Calculated properties

Task: estimate the SCAN+rVV10 result for In2SeCl4 (space group I4/mmm).
Answer: formation energy from the elements -0.70 eV/atom

Task: estimate the GW (G0W0@r²SCAN) result for BeO (space group P42/mnm).
Answer: absorption edge at α = 10 μm⁻¹ 10.72 eV, R at 589 nm 5.316 %, n(589 nm) 1.599, extinction coefficient at 589 nm 0.000, n(193 nm) 1.675 and extinction coefficient at 193 nm 0.000
Measurements on BeO (hexagonal, P63mc) find a refractive index of 1.72 (at 589 nm).

Q: What does GGA-PBEsol give for WIn2O6 (space group P-31m, #162)?
A: The volume per atom is 11.8 Å³/atom.

Q: What does GGA-PBEsol give for SnZrBa2O6 (space group Fm-3m, #225) (remark: doubtful)?
A: The mean phonon thermal conductivity κ_ph at a temperature of 300 K is 5.894 W/m·K and the mean phonon thermal conductivity κ_ph at 300 K, excluding phonon-isotope scattering is 5.942 W/m·K.

Q: What does HSE06 give for PdP2O6 (space group Pmna, #53) (-1.5% uniaxial deformation along [100])?
A: The cell parameter a is 12.26 angstrom, the cell length b is 4.750 angstrom, the cell length c is 4.403 angstrom, the density is 3.425 g/cm3, the average nearest-neighbor distance ⟨d_NN⟩ is 1.568 angstrom and the minimum first-shell coordination distance d_min of O is 1.490 angstrom.
Measurements on PdP2O6 (Pmna) find a = 12.472, b = 4.571, c = 4.233 Å (diffraction, on the paper's own axes).

Task: estimate the PBEsol+SOC result for AlCdMnAgO4 (space group I-4, #82) (remark: doubtful: it includes the strain energy of another functional's geometry).
Answer: alloy formation enthalpy from the I-42m parent compounds AgCd2AlO4 and AgMn2AlO4 -13.50 meV per atom

Q: What does GGA-PBEsol give for Ta (space group Im-3m) (-1.5% biaxial strain in the (111) plane, other dimensions held)?
A: The N(E) within ~0.2 eV of E_F is 1.294 states/eV per atom, the mean magnitude of the group velocity on the Fermi surface is 6.233 10⁵ m/s, the direction-averaged ω_p is 9.414 eV, the ħω_p,ab is 9.411 eV, the Drude ħω_p (c-axis component) is 9.420 eV and the orientation-averaged ρλ product is 3.994 10⁻¹⁶ Ω m².
In experiments on unstrained Ta (Im-3m), the plasma energy is 6.2 eV and the plasma energy is 7.2 eV (295 K, Drude fit).

Task: estimate the PET-OMat-S (machine-learned potential) result for Ru3WSi2 (space group P4/mmm, #123) (remark: without LO-TO splitting).
Answer: highest Γ-point phonon frequency 410 cm^-1

Task: estimate the Stillinger-Weber (force field) result for Hg6S5Se (space group R3m, #160).
Answer: volume per atom 25.6 Å³/atom

Q: What does PET-MAD-S 1.6 (machine-learned potential) give for Sr4SbBiO (space group I4mm, #107)?
A: The volume per atom is 31.3 Å³/atom.

Q: What does LDA give for ceria (cerium dioxide) (space group Fm-3m, #225)?
A: The theoretical VBM–CBM gap is 1.97 eV.
As measured, it has a band gap of 3.2 eV (fluorite, single crystal, UV-visible absorption).

Q: What does r²SCAN give for Co2C (dicobalt carbide) (space group Pnnm, #58) (-2.4% uniaxial deformation along [100])?
A: The N(E) within ~0.2 eV of E_F is 0.839 states/eV per atom, the energy relative to the unstrained structure is 3.727 meV per atom and the uniaxial stress σ (positive in tension) is -5.558 GPa.

Task: estimate the r²SCAN+D3(BJ) result for PtNO2F6 (space group Cmmm, #65) (at 1 GPa).
Answer: theoretical VBM–CBM gap 0.00 eV

Q: What does r²SCAN give for Ca3SrO4 (space group Pm-3m, #221) ((001) biaxial strain, ε_∥ = +3%, ε_⊥ = 0) (remark: without LO-TO splitting)?
A: The highest Γ-point phonon frequency is 402 cm^-1.

Task: estimate the WC result for AuK3SeS (space group R3c, #161).
Answer: effective mass of electrons 0.44 m₀

Q: What does SevenNet-0 (machine-learned potential) give for WScN3 (space group R3c, #161)?
A: The formation energy from the elements is -1.00 eV/atom.

Task: estimate the GGA-PBEsol result for Zn2Hg3Se2Te3 (space group R3m, #160).
Answer: formation energy from the elements -0.26 eV/atom

Task: estimate the MS0 result for WMoO6 (space group P4/n, #85).
Answer: formation energy from the elements -2.08 eV/atom

Task: estimate the GGA-PBEsol result for Cu2HgGeSe2Te2 (space group Fmm2) (+1.6% biaxial strain in the (010) plane).
Answer: volume per atom 25.8 Å³/atom

Task: estimate the PET-OMAD-S (machine-learned potential) result for W5HfTa2 (space group Pmm2, #25).
Answer: minimum optical phonon frequency ω_min at the Γ point (imaginary modes negative) 99.52 cm^-1

Q: What does BLYP give for Mg2Pb3S3Se2 (space group R-3m)?
A: The formation energy from the elements is -1.00 eV/atom.

Task: estimate the WC result for SrSnO3 (strontium stannate) (space group R-3, #148).
Answer: theoretical VBM–CBM gap 2.86 eV
When SrSnO3 (Pnma) is measured, the band gap is 4.16 eV.

Task: estimate the SevenNet-0+D3(BJ) (machine-learned potential) result for AuRb2Br (space group R-3m, #166) (remark: doubtful: it relaxed to a cell whose proportions differ from the given one's by over 8%).
Answer: formation energy from the elements -1.07 eV/atom

Task: estimate the LDA result for SnHgCuAgTe4 (space group I-4, #82).
Answer: modulus of rigidity (Hill average) 17.40 GPa, Young's modulus (Voigt–Reuss–Hill average) 46.96 GPa, elastic constant C11 66.69 GPa, elastic constant C12 44.81 GPa, elastic constant C13 44.84 GPa and elastic constant C33 64.72 GPa